trigonal W$_{3}$MoS$_{3}$Se$_{5}$ (P3m1, no. 156), under biaxial strain of -2% in the (0001) plane
functional: rVV10
strain energy: 11.99 meV atom⁻¹
⟨σ$_{∥}$⟩ (tension positive): -4.889 GPa

tetragonal HfNb$_{2}$N (P4/nmm, no. 129)
functional: MACE-MPA-0 (machine-learned potential)
bulk modulus B$_{0}$: 212 GPa

rhombohedral In$_{3}$GaAlP$_{5}$ (R3m, no. 160)
functional: OFR2
hole effective mass (harmonic mean over directions): 0.218 m_e

tetragonal zirconium oxide (P4$_{2}$/nmc, no. 137)
functional: SCAN
atomic volume: 11.3 Å³/atom
experiment: volume 11.13 Å³/atom (diffraction)

orthorhombic WRu (Pmma, no. 51)
functional: PET-OMat-S (machine-learned potential)
atomic volume: 15.0 Å³/atom

trigonal Pb$_{2}$P$_{2}$Te$_{5}$ (P$\bar{3}$m1, no. 164)
functional: r²SCAN+rVV10
hole effective mass (harmonic mean over directions): 0.150 m_e

W6B3C (Amm2)
functional: PBEsol
lowest ω$_{opt}$(Γ) (< 0 if imaginary): 82.59 1/cm

cubic HfPtNiGa (F$\bar{4}$3m, no. 216)
functional: HSE06
calculated VBM–CBM gap: 0.00 eV

Rb2AuF (R-3m)
functional: PBEsol
formation energy: -1.31 eV atom⁻¹

rhombohedral Ca$_{2}$AlBiO$_{6}$ (R3, no. 146)
functional: MACE-MPA-0 (machine-learned potential)
formation energy: -2.43 eV atom⁻¹

monoclinic Cs$_{3}$RbPb$_{4}$I$_{12}$ (Pm, no. 6)
functional: MACE-MPA-0 (machine-learned potential)
atomic volume: 48.1 Å³/atom

chalcopyrite BeSnAs$_{2}$
functional: HSE06
calculated VBM–CBM gap: 1.37 eV